Simulation summary

K1 O5 Sr2 Ta1 [#140] was studied in r²SCAN, where its formation energy from the elements equals -2.84 eV per atom.

Within r2SCAN, Reuss's bound at 300 K, Ti2GeC MAX phase [P63/mmc] is found to have a Reuss bulk modulus K_R at 300 K (r2SCAN) of 159.3 GPa. In the lab, it shows a bulk modulus of 211 GPa (MAX phase).

Within the Bethe-Salpeter equation for an X-ray absorption spectrum (on r2SCAN's bands), PrLuO3 perovskite (remark: at one of O's 2 sites) is found to have an O K-edge XANES first-peak cross section (BSE) of 2.65 Mb.

Li5Cu2Fe5O12 [C2] was studied in r2SCAN+U+rVV10, where its ρ equals 4.79 g/cm³ and its energy relative to the most stable decomposition products equals 36 meV/atom.

Ga4 O8 Sn1 [#12] was studied in HSE, where its computed minimum direct band gap equals 4.10 eV, its computed energy gap including spin-orbit interaction equals 4.06 eV, its ρ equals 5.81 g/cm³ and its energy relative to the most stable decomposition products equals 2 meV/atom.

Within r2SCAN+rVV10, an upper bound, Te1 Zn1 is found to have a ferroelectric double-well depth of 0.0 meV/atom and a ferroelectric switching barrier of 0.0 meV/atom.

rutile GeO2 [P42/mnm] was studied in HSE, where its volume equals 9.3 Å³/atom. Experimentally, it has a volume of 9.26 Å³/atom (diffraction).

Al1 La3 O6 [#36] was studied in DD-r2SCANH with spin-orbit coupling, where its computed VBM–CBM gap equals 6.90 eV.

Within r2SCAN+rVV10, FeNbTe3 [P21/m] is found to have a ρ of 6.59 g/cm³, an energy relative to the most stable decomposition products of 6 meV/atom and an E_coh of 4.21 eV per atom.

In2 Mg1 Te4 [#82] was studied in HSE, where its computed minimum direct band gap equals 2.01 eV.

Cu2BeGeS4 [I-4] was studied in HSE, where its computed minimum direct band gap equals 2.45 eV, its computed energy gap including spin-orbit interaction equals 2.35 eV, its ρ equals 4.03 g/cm³ and its energy relative to the most stable decomposition products equals -13 meV/atom.

Gd2 Mo1 O6 [#19] was studied in HSE, where its computed VBM–CBM gap equals 4.07 eV. Experimentally, Gd2 Mo1 O6 (C2/c) has a band gap of 3.28 eV (powder, absorption edge from reflection spectrum).